Calculated properties

With DFT-PBE, we obtain for HfLu (P-6m2) a volume per atom of 25.1 Å³ per atom.

Calculations on Sn<sub>6</sub>S<sub>5</sub>Se (Amm2, orthorhombic) with DFT-PBEsol yield a volume per atom of 23.5 Å³ per atom.

With SevenNet-0 (machine-learned potential), we obtain for In<sub>2</sub>AlAs<sub>2</sub>Sb (P3m1, trigonal) (at p = 6 GPa) a volume per atom of 26.8 Å³ per atom.

Calculations on CaRuO2Se (P4/mmm) (at 10 GPa) with DFT (LDA) yield a volume per atom of 14.2 Å³ per atom.

Calculations on MnFe<sub>3</sub> (C2/m, monoclinic) with MACE-MPA-0 (machine-learned potential) (remark: doubtful) yield a volume per atom of 10.6 Å³ per atom.

With DFT-PBEsol, we obtain for behierite (BTaO<sub>4</sub>) a volume per atom of 8.9 Å³ per atom. In the lab, BTaO4 (I41/amd) shows a volume of 8.82 Å³/atom (diffraction).

With PET-OMat-S (machine-learned potential), we obtain for CrF<sub>3</sub> (R-3c, rhombohedral) a volume per atom of 12.8 Å³ per atom.

Calculations on NiN6H12O4 (C2/m) (+1.2% uniaxial strain along [010]) with rev-vdW-DF2 yield a volume per atom of 8.2 Å³ per atom.